Calculated properties

Compound  Space group  Case  Method  Remark  Volume per atom [Å³/atom]  measured
AlB3N4  No. 44  pressure: 1 GPa  PBE+D3(BJ)  -  10  -
AlPO4  No. 121  -  r2SCAN+D3(BJ)  -  12  AlPO4 (P3121): volume = 12.86 Å³/atom (diffraction)
Ti2AgN2  P4mm  at 10 GPa  MACE-MPA-0 (machine-learned potential)  doubtful: it relaxed to a cell whose proportions differ from the given one's by over 8%  14  -
ordered Hf0.6Zr0.4STe  No. 156  biaxially strained by +1% in the (0001) plane  r2SCAN+D3(BJ)  -  27  -
GaP (gallium phosphide)  -  biaxially strained by -2% in the (110) plane  GFN1-xTB (tight binding)  -  22  unstrained GaP (F-43m): volume = 20.24 Å³/atom (diffraction)
BaCaTi2O6  P4/mmm  -  DFT-PBE  -  12  -
PbSrGe2O6  No. 123  -  MACE-MPA-0 (machine-learned potential)  -  12  -
AlCuSSe  No. 160  -  DFT-PBE  -  21  -
Au2BrF  No. 109  -  PBE+D3(BJ)  -  22  -
ordered Sc0.5Al0.5N  No. 166  -  DFT (LDA)  -  9  -
ordered HgS0.5Se0.5  No. 156  biaxially strained by +2.4% in the (0001) plane  DFT (LDA)  -  27  -
ordered In0.5Al0.5As0.25Sb0.75  No. 44  pressure: 1 GPa  PET-OMat-S (machine-learned potential)  -  26  -
FeCl2 (iron chloride)  No. 136  -  DFT-PBE  not the ground state  21  FeCl2 (R-3m): volume = 21.91 Å³/atom (diffraction)
NbTaCN  No. 156  -  PET-OMat-S (machine-learned potential)  -  14  -
Cu-Ni-Al compound CuNi3Al4  No. 123  -  optB88-vdW  -  13  -
tetragonal HfO2  -  biaxially strained by -1% in the (001) plane  DFT-PBE  -  11  unstrained HfO2 (P21/c): volume = 11.53 Å³/atom (diffraction)